Simulation summary

ScMn5Sn2C2 in I4/mmm, (110) in-plane biaxial strain of -1.5%
functional: MACE-MPA-0 (machine-learned potential)
volume per atom: 13.0 Å^3/atom

AlN, +2.4% strain applied along the [11-20] axis
functional: GGA-PBE
volume per atom: 10.8 Å^3/atom
experiment: unstrained AlN (P63mc): volume 10.43 Å³/atom (diffraction)

In in R-3m
functional: GGA-PBEsol
volume per atom: 25.7 Å^3/atom
experiment: In (I4/mmm): volume 26.02 Å³/atom (diffraction)

KLiTa2O6 in R3
functional: SevenNet-l3i5 (machine-learned potential)
volume per atom: 12.9 Å^3/atom

Ti5CoSn3 in P6_3/mcm
functional: GGA-PBE
volume per atom: 17.8 Å^3/atom

GeZr2O6 in C222
functional: SevenNet-0 (machine-learned potential)
volume per atom: 23.1 Å^3/atom

Y3AlO6 in R-3
functional: MACE-MPA-0 (machine-learned potential)
volume per atom: 13.3 Å^3/atom

ordered Ge0.5Si0.5C in P-4m2
functional: GFN1-xTB (tight binding)
volume per atom: 11.8 Å^3/atom

SnSi2Ge3 in Imm2, -2% strain applied along the [010] axis
functional: LDA
volume per atom: 22.6 Å^3/atom

delta3-MoN, (0001) in-plane biaxial strain of +1.5%
functional: r²SCAN
volume per atom: 10.3 Å^3/atom
experiment: unstrained MoN (P63mc): volume 10.01 Å³/atom (diffraction)

rock-salt ZnO in Fm-3m, +1% uniaxial strain along [110]
functional: rigid-ion Morse (force field)
volume per atom: 9.1 Å^3/atom
experiment: unstrained ZnO (P63mc): volume 11.90 Å³/atom (293 K, diffraction)

Ti3SiO8 in R-3
functional: LDA
volume per atom: 8.8 Å^3/atom

FePd in R-3m
functional: GGA-PBE
volume per atom: 14.0 Å^3/atom

GaAs in R-3m
functional: GGA-PBEsol
volume per atom: 23.0 Å^3/atom
experiment: GaAs (F-43m): volume 22.59 Å³/atom (diffraction)

InGaBAs3 in P3m1
functional: SevenNet-l3i5 (machine-learned potential)
volume per atom: 22.0 Å^3/atom

ideal β-cristobalite GeO2 in Fd-3m
functional: MACE-MPA-0 (machine-learned potential)
volume per atom: 21.4 Å^3/atom
experiment: GeO2 (P42/mnm): volume 9.26 Å³/atom (diffraction)